First-principles data

LiSbO₂ (P4mm), 2D form, thickness 1 layer | rev-vdW-DF2 (remark: doubtful) | E_vac − E_CBM: 3.19 eV
(100)-oriented GaAl₂As₃ surface (I4̄m2), 6.0 Å thin film | DFT (PBE) | E_vac − E_CBM: 4.97 eV
(112̄0)-oriented B₂AlAsSb₂ surface (P3m1), 7.6 Å thin film | DFT (PBE) | E_vac − E_CBM: 4.43 eV
InGa2Al2As5 (R3m), (11-20) surface, 8.1 Å film | DFT (PBE) | E_vac − E_CBM: 4.03 eV
LiAlO₂ (lithium aluminum oxide) (P4₁2₁2), (001) surface plane, 6.3 Å thin film | HSE06@PBE | E_vac − E_CBM: 2.20 eV
MgCd2Cl6 (P-31m), sheet, 3 layers | revPBE+D3(BJ) | E_vac − E_CBM: 3.90 eV
(001)-oriented orthorhombic zinc monoarsenide surface, 11.5 Å thin film | HSE06@PBE | E_vac − E_CBM: 3.95 eV
(112̄0)-oriented beta-potassium bismuth sulfide surface, 8.2 Å thin film | HSE06@PBE | E_vac − E_CBM: 2.16 eV
Bi2OS2 (P4/nmm), sheet, 1 layer | DFT-LDA | E_vac − E_CBM: 4.40 eV
(110)-oriented silicon-I surface, slab thickness 17.4 Å, H-passivated | rev-vdW-DF2 | E_vac − E_CBM: 3.72 eV
Bi₂Sb₄Se₆Te₃ (C2/m), 2D form, 2 monolayers | r2SCAN+D3(BJ) | E_vac − E_CBM: 4.66 eV
(112̄0)-oriented CdInAlO₄ surface (R3m), 8.3 Å thin film | BLYP | E_vac − E_CBM: 4.42 eV
HfO2 (P42/nmc), (100) surface, 8.9 Å film | DFT (PBE) | E_vac − E_CBM: 1.87 eV; vs measured: HfO2 (phase not stated): electron affinity = 2.5 eV
(110)-oriented ordered PbS₀.₅Se₀.₅ surface (P4mm), 9.2 Å thin film | DFT (PBE) | E_vac − E_CBM: 3.66 eV
(112̄0)-oriented HfSiC₂ surface (P6₃mc), 5.0 Å thin film | HSE06@PBE | E_vac − E_CBM: 3.35 eV
(112̄0)-oriented CdPbSeTe surface (P3m1), 4.6 Å thin film | HSEsol | E_vac − E_CBM: 3.13 eV
Mg3P2 (Pn-3m), (111) surface, 13.9 Å film | PBE+D3 | E_vac − E_CBM: 2.59 eV
(001)-oriented rocksalt sodium bromide surface, 11.8 Å thin film | DFT (PBEsol) | E_vac − E_CBM: 2.19 eV; vs measured: NaBr (Fm-3m): electron affinity = 0.4 eV (experimental parameter quoted from the review by Poole et al.)
rock-salt CsBr (Fm-3m), (001) surface, 14.4 Å film | HSE06 hybrid DFT | E_vac − E_CBM: 1.08 eV
GaScO3 (C2/m), (100) surface, 6.3 Å film | DFT (PBE) | E_vac − E_CBM: 3.06 eV
(001)-oriented Sc₂InN₃ surface (Immm), 14.5 Å thin film | DFT-LDA | E_vac − E_CBM: 3.40 eV
2H-CuScO2 (P63/mmc), (11-20) surface, 4.8 Å film | DFT (PBE) | E_vac − E_CBM: 2.11 eV
galena (lead(II) sulfide), (001) surface plane, 9.0 Å thin film | DFT (PBEsol) | E_vac − E_CBM: 3.56 eV; vs measured: PbS (Fm-3m): electron affinity = 4.6 eV (300 K)
Si₃H, 2D form, chlorine replacing the outermost hydrogen | HSE06@PBE | E_vac − E_CBM: 4.51 eV
(101)-oriented defect stannite zinc indium selenide surface, 10.5 Å thin film | HSE06@PBE | E_vac − E_CBM: 4.57 eV
SnGe4SeTe4 (R3m), (11-20) surface, 8.4 Å film | TPSS | E_vac − E_CBM: 4.00 eV
(101̄0)-oriented hexagonal-diamond germanium surface, slab thickness 3.5 Å, H-passivated | DFT (PBE) | E_vac − E_CBM: 3.12 eV
h-gallium(II) telluride, 2D form, 2 monolayers | PBE+D3(BJ) | E_vac − E_CBM: 4.07 eV
(010)-oriented ordered GeS₀.₅Te₀.₅ surface (Cm), 4.0 Å thin film | DFT (PBEsol) | E_vac − E_CBM: 4.02 eV
CdGeI₄ (Pm), 2D form, thickness 1 layer | PBE+D3(BJ) | E_vac − E_CBM: 3.89 eV
ordered InSe₀.₅S₀.₅, antimony-for-selenium substitution in a sheet, sublattice concentration 1/8 | optB86b-vdW (remark: doubtful) | E_vac − E_CBM: 5.69 eV
alpha-cristobalite GeO2 (P41212), (001) surface, 9.0 Å film | PBEsol+D3(BJ) | E_vac − E_CBM: 6.05 eV